Calculated properties

TaNbAsP (space group Pmm2, No. 25), +1.6% uniaxial strain along [010]
functional: PBEsol
a: 3.335 Å
length of lattice vector b: 3.451 Å
c-axis lattice parameter: 11.39 Å
theoretical density: 9.624 g/cc
average nearest-neighbor distance ⟨d_NN⟩: 2.542 Å
distance from phosphorus to the closest atom in its first coordination shell: 2.509 Å

LaGaGe (lanthanum gallium germanide) (space group I41md, No. 109)
functional: AM05
mean atomic volume: 22.5 Å3/atom

Ruddlesden-Popper Ba2ZrS4, -0.5% biaxial strain in the (001) plane
functional: LDA
mean atomic volume: 26.3 Å3/atom

BaZnSe2 (barium zinc selenide) (space group P3m1, No. 156), at 0.5 GPa
functional: PBE
mean atomic volume: 34.0 Å3/atom

Ti2CO2 (space group I-4m2, No. 119), at 3 GPa
functional: PBEsol
remark: without LO-TO splitting
top zone-centre optical mode: 728 cm^-1

Ga2AlP2Sb (space group P3m1, No. 156)
functional: PBEsol
remark: without LO-TO splitting
top zone-centre optical mode: 402 cm^-1

AuLi2AsS4 (space group P-42m)
functional: SevenNet-l3i5 (machine-learned potential)
ΔE_f: -0.48 eV atom⁻¹

BaSrTi2O6 (space group P4/mmm), +0.75% uniaxial strain along [001]
functional: PBE
avg. transverse strain ε_T: -0.186 %

tantalum (space group Im-3m, No. 229)
functional: WC
mean atomic volume: 17.8 Å3/atom
experiment: volume 18.01 Å³/atom (diffraction)

B2NP (space group P-6m2, No. 187), at 4.5 GPa
functional: GFN1-xTB (tight binding)
remark: doubtful: it relaxed to a cell whose proportions differ from the given one's by over 8%
theoretical minimum direct band gap: 0.574 eV

Y2Sc5GaN8 (yttrium scandium gallium nitride) (space group C222, No. 21)
functional: PET-OMat-S (machine-learned potential)
mean atomic volume: 12.2 Å3/atom

Fe2CoPdNi4 intermetallic (space group Pmmm, No. 47)
functional: PBEsol
average DOS within approximately ±0.2 eV of the Fermi level: 0.624 states/eV per atom
spin polarisation near the Fermi level: -53.34 %
largest atomic spin magnetic moment: 2.859 μ_B

Na6AsPSe8 (space group P-4, No. 81)
functional: PBEsol
a: 7.254 Å
c-axis lattice parameter: 7.288 Å
theoretical density: 3.791 g/cc
average nearest-neighbor distance ⟨d_NN⟩: 2.541 Å
distance from phosphorus to the closest atom in its first coordination shell: 2.231 Å
longest P–neighbour distance in the first coordination sphere: 2.231 Å

MoTaAs3 (molybdenum tantalum arsenide) (space group C2/m, No. 12)
functional: PBE
average DOS within approximately ±0.2 eV of the Fermi level: 0.426 states/eV per atom

perovskite-type Sc3BIn
functional: MS2
average DOS within approximately ±0.2 eV of the Fermi level: 0.866 states/eV per atom

SnGeSi4 (space group P3m1, No. 156)
functional: PBE
remark: doubtful: the gap is so narrow that the bands may be inverted
electron band mass: 0.15 m_e

scandium tantalate (space group Pc, No. 7), +2% biaxial strain in the (010) plane
functional: r2SCAN
a: 5.136 Å
length of lattice vector b: 5.011 Å
c-axis lattice parameter: 5.282 Å
theoretical density: 7.172 g/cc
average nearest-neighbor distance ⟨d_NN⟩: 1.984 Å
distance from scandium to the closest atom in its first coordination shell: 2.079 Å

Ag5InBiO6 (silver indium bismuth oxide) (space group P312, No. 149)
functional: PBEsol
theoretical density: 8.413 g/cc
average nearest-neighbor distance ⟨d_NN⟩: 2.137 Å
a: 5.855 Å
c-axis lattice parameter: 6.376 Å
average Bi-site bond length (6 nearest neighbors): 2.228 Å

AlB5N6 (space group Amm2)
functional: HSE06@PBE
theoretical band-gap energy: 4.66 eV

Ca2BiTaO6 (calcium bismuth tantalum oxide) (space group P21/c, No. 14)
functional: r2SCAN
mean atomic volume: 14.0 Å3/atom

CsTi2P2 (cesium titanium phosphide) (space group I4/mmm, No. 139)
functional: PBE
remark: doubtful
c-axis lattice parameter: 14.86 Å

La2GeSiO7 (space group Cm, No. 8), on the lattice of In2GeSiO7
functional: optB88-vdW
remark: doubtful
hole effective mass m_h* harmonically averaged over directions: 2.546 m_e

Ba2HfZrO6 (barium hafnium zirconium oxide) (space group P4/mmm, No. 123)
functional: vdW-DF
electron band mass: 0.51 m_e

AgAl5S8 (silver aluminum sulfide) (space group F-43m, No. 216), at 6 GPa
functional: PBE
a: 9.979 Å
theoretical density: 3.337 g/cc
average nearest-neighbor distance ⟨d_NN⟩: 2.320 Å
distance from aluminum to the closest atom in its first coordination shell: 2.305 Å
longest Al–neighbour distance in the first coordination sphere: 2.480 Å
ΔV/V: -6.056 %
experiment: Ag0.5Al2.5S4 (alloy, spinel, Fd-3m) at ambient pressure: density 3.26 g/cm³ (X-ray density)